DFT results

Formula & Space group & System & Method & Remark & Result & experiment \\
\hline
macedonite (PbTiO$_{3}$) & - & -0.8% uniaxial strain along [110] & GW (G₀W₀@LDA) & - & calculated electronic band gap 3.22 eV & - \\
CuAu-ordered Ga$_{2}$AsP & - & +3% biaxial strain in the (001) plane & PBE0@PBE & - & calculated electronic band gap 1.74 eV & unstrained Ga2AsP (alloy, F-43m): band gap 2.0 eV (300 K) \\
orthorhombic Si$_{5}$C$_{7}$ & No. 38 & at 0.5 GPa & SCAN & - & DOS near E$_{F}$ (about ±0.4 eV) 0.226 states/eV per atom & - \\
wurtzite GaN & P63mc & - & r2SCAN+D3(BJ)-ATM & without LO-TO splitting & ω$_{max}$(Γ) 702 cm-1 & highest zone-centre phonon 692 cm⁻¹ (300 K, inelastic x-ray scattering) \\